DFT results

Compound; Space group; Case; Method; Remark; Result; experiment
ordered Ga0.4Al0.6As0.2Sb0.8 (010); Cm, no. 8; film 8.6 angstroms in thickness; r²SCAN; -; calculated E_g (direct) 1.078 eV; -
BeCl3Cs (110); C2/m, no. 12; film 20.9 angstroms in thickness; r²SCAN; -; calculated E_g (direct) 6.271 eV; -
CdSTe2Zn2 (11-20); P3m1, no. 156; film 8.5 angstroms in thickness; LDA; -; calculated E_g (direct) 1.478 eV; -
ZrP2O7; Pnnm; (001) surface, 8.2 Å film; HSE03; -; calculated E_g (direct) 3.067 eV; -
RbLuO2; P63/mmc; -; vdW-DF-C09; -; calculated E_g (direct) 3.362 eV; -
AuBiCaSe3 (010); P21/m, no. 11; film 8.1 angstroms in thickness; HSEsol; -; calculated E_g (direct) 1.790 eV; -
GeO2 (100); C2/m, no. 12; film 13.7 angstroms in thickness; HSE06; -; calculated E_g (direct) 4.348 eV; bulk GeO2 (rutile, P42/mnm): band gap = 4.68 eV
Li2O3Zr (100); Cmmm, no. 65; film 8.4 angstroms in thickness; HSE06; -; calculated E_g (direct) 5.614 eV; bulk Li2O3Zr (C2/c): smallest direct gap = 5.5 eV (powder, UV-vis diffuse reflectance)
ClCs3F2 (10-10); P-3m1, no. 164; film 11.4 angstroms in thickness; HISS; -; calculated E_g (direct) 5.928 eV; -
Lu2Te3; Fddd; (001) surface, 6.3 Å film; HSE06; -; calculated E_g (direct) 1.884 eV; -
Rh2O3(II)-type Ga2O3 (010); -; film 10.0 angstroms in thickness; HSEsol; -; calculated E_g (direct) 2.641 eV; bulk Ga2O3 (β, C2/m): smallest direct gap = 4.9 eV (ARPES)
corundum-type In2O3 (11-20); R-3c, no. 167; film 8.3 angstroms in thickness; HSE06; -; calculated E_g (direct) 2.092 eV; bulk In2O3 (cubic, Ia-3): band gap = 2.8 eV (direct)
CdI2; P-3m1, no. 164; isolated sheet, number of layers: 4; HSE06+D3; -; calculated E_g (direct) 3.469 eV; CdI2 (P63mc): smallest direct gap = 3.8 eV (at an unstated temperature, by optical reflectivity, on a single crystal)
α-CsO4Re (001); -; film 11.0 angstroms in thickness; r²SCAN; -; calculated E_g (direct) 4.555 eV; -
InNbO3; R-3, no. 148; isolated sheet, number of layers: 4; LDA; -; calculated E_g (direct) 1.152 eV; -
Hf3S2SeTe3; Cm; sheet, 2 layers; HSE06+D3(BJ); doubtful; calculated E_g (direct) 0.276 eV; -
Cd3S4Se2Zn3 (100); C2, no. 5; film 6.0 angstroms in thickness; LDA; -; calculated E_g (direct) 1.860 eV; -
MgSbSe2I; C2/m; (100) surface, 6.6 Å film; PBEsol; -; calculated E_g (direct) 0.923 eV; -
Hf2S10SnZr2; C2/m, no. 12; -; HISS; -; "calculated E_g (direct) 2.372 eV; hole effective mass (harmonic mean over directions) 0.821 m_0"; -
BiLiSn3Te5 (11-20); R3m, no. 160; film 4.4 angstroms in thickness; r²SCAN; -; calculated E_g (direct) 1.254 eV; -
GaO5SrTa (010); C2/c, no. 15; film 9.2 angstroms in thickness; N12-SX; -; calculated E_g (direct) 3.135 eV; -
Ga5P3As2; Imm2; -; mTASK; -; calculated E_g (direct) 2.374 eV; GaP0.6As0.4 (alloy, F-43m): smallest direct gap = 2.16 eV (polycrystal, 1e+17 carriers per cm³, 300 K, electroreflectance)
AsCaMgSbSr (110); Cmc21, no. 36; film 8.7 angstroms in thickness; PBEsol; -; calculated E_g (direct) 0.801 eV; -
H2S2SeTh2; R-3m, no. 166; isolated sheet, 1-layer-thick film; HSE06+D3(BJ); -; "calculated E_g (direct) 3.885 eV; hole effective mass (harmonic mean over directions) 0.901 m_0"; -
ordered PbS0.2Se0.6Te0.2 (010); Cm, no. 8; film 6.5 angstroms in thickness; HSE06; -; calculated E_g (direct) 1.375 eV; -
KMg2Cd2As3; R-3m; (11-20) surface, 8.8 Å film; PBEsol; -; calculated E_g (direct) 0.921 eV; -
Ba2N3Ta; C2/c, no. 15; -; r²SCAN; -; calculated E_g (direct) 2.404 eV; -
GeInS3; P-31m, no. 162; isolated sheet, 1-layer-thick film; MS0; -; calculated E_g (direct) 2.708 eV; -
InMg2NaSe4 (100); I-42m, no. 121; film 6.2 angstroms in thickness; HSE06; -; calculated E_g (direct) 2.275 eV; -
Se2Zr; P-6m2, no. 187; isolated sheet, 1-layer-thick film; HSE03; -; calculated E_g (direct) 1.695 eV; bulk Se2Zr (P-3m1): smallest direct gap = 1.61 eV
KBH4; P42/nmc; (100) surface, 11.6 Å film; HISS; -; calculated E_g (direct) 7.057 eV; -
CdHg2STe2; Imm2, no. 44; -; HSE06; -; calculated E_g (direct) 0.320 eV; -